We ran PBEsol on the (010) surface of MgZnO2 in Pmc21 (16.8 Å film) and found that its CBM depth below vacuum is 3.52 eV.
When a nanosheet of Al₈S₃Se₃Te₂ in Cm, no. 8 (number of layers: 1) is calculated with LDA (remark: doubtful), the CBM depth below vacuum is 4.14 eV.
We ran LDA on the (112̄0) facet of wurtzite BP in P6₃mc, no. 186 (9.5 Å thick film) and found that its CBM depth below vacuum is 4.58 eV.
We ran r2SCAN on a nanosheet of Ta₂ZnS₄ (tantalum zinc sulfide) in P3̄m1, no. 164 (number of layers: 1) and found that its CBM depth below vacuum is 5.20 eV.
When a nanosheet of LiCuBr₂ (lithium copper bromide) in P4̄m2, no. 115 (2 monolayers) is calculated with rSCAN, the CBM depth below vacuum is 3.15 eV.
When the (110) surface of Mg2SSe in P4/mmm (13.3 Å film) is calculated with PBEsol, the CBM depth below vacuum is 3.19 eV.
When a nanosheet of O₄SSn in Pnma, no. 62 (2 monolayers) is calculated with LDA, the CBM depth below vacuum is 4.54 eV.
We ran r2SCAN+rVV10 on a nanosheet of Ga₂In₄Se₅Te in Cm, no. 8 (number of layers: 1) and found that its CBM depth below vacuum is 4.25 eV.
When a sheet of InGaSe2 is calculated with PBEsol (remark: doubtful), the CBM depth below vacuum is 4.68 eV.
When the (010) facet of InGaS₃ (indium gallium sulfide) in Cc, no. 9 (6.7 Å thick film) is calculated with PBEsol, the CBM depth below vacuum is 4.78 eV.
We ran r2SCAN on a nanosheet of epsilon-InSe in P6̄m2, no. 187 (2 monolayers) and found that its CBM depth below vacuum is 4.48 eV. When InSe (layered, R3m) is measured, the electron affinity is 4.45 eV (few layers).
When the (110) facet of chalcopyrite AgInSe₂ in I4̄2d, no. 122 (8.6 Å thick film) is calculated with PBEsol, the CBM depth below vacuum is 4.55 eV.
We ran r2SCAN on the (010) facet of ordered GaAs₀.₂₅Sb₀.₇₅ in Cm, no. 8 (8.5 Å thick film) and found that its CBM depth below vacuum is 3.94 eV.
We ran HSE06@PBE on the (112̄0) facet of ordered Ga₀.₅Al₀.₅N in R3m, no. 160 (6.3 Å thick film) and found that its CBM depth below vacuum is 3.35 eV.
We ran HSE06@PBE on the (110) surface of PbSnTe2 in P4/mmm (13.0 Å film) and found that its CBM depth below vacuum is 3.33 eV.
When the (010) facet of ordered Ga₀.₆Al₀.₄P in Cm, no. 8 (7.7 Å thick film) is calculated with LDA, the CBM depth below vacuum is 4.53 eV.
When the (112̄0) facet of ZnTlGaO₄ (zinc thallium gallium oxide) in R3m, no. 160 (8.5 Å thick film) is calculated with PBEsol, the CBM depth below vacuum is 5.42 eV.
We ran AM05 on the (001) facet of GaAlS₃ (gallium aluminum sulfide) in C2/m, no. 12 (6.8 Å thick film) and found that its CBM depth below vacuum is 4.27 eV.
We ran PBEsol on a film with its surfaces parallel to the (112̄0) planes of ordered Mg₀.₅Zn₀.₅Se (thickness ~8 Å, O replacing the outermost Se atoms) and found that its CBM depth below vacuum is 3.48 eV.
When the (112̄0) facet of SrCdF₄ (strontium cadmium fluoride) in R3̄m, no. 166 (4.0 Å thick film) is calculated with LDA, the CBM depth below vacuum is 2.69 eV.
We ran HSE06 on the (112̄0) facet of ordered Ga₀.₂Al₀.₈P in R3m, no. 160 (3.9 Å thick film) and found that its CBM depth below vacuum is 3.49 eV.
When a nanosheet of ordered Mg₀.₅Zn₀.₅Cl₂ in P2/m, no. 10 (2 monolayers) is calculated with HSE06@PBE, the CBM depth below vacuum is 3.00 eV.
We ran HSE06@PBE on a nanosheet of ordered HfS₀.₅Se₁.₅ in Pm, no. 6 (2 monolayers) and found that its CBM depth below vacuum is 4.73 eV.
We ran PBE on a nanosheet of BN in P6̄m2, no. 187 (3 monolayers) and found that its CBM depth below vacuum is 1.33 eV. As measured, BN (cubic, F-43m) has an electron affinity of -0.3 eV.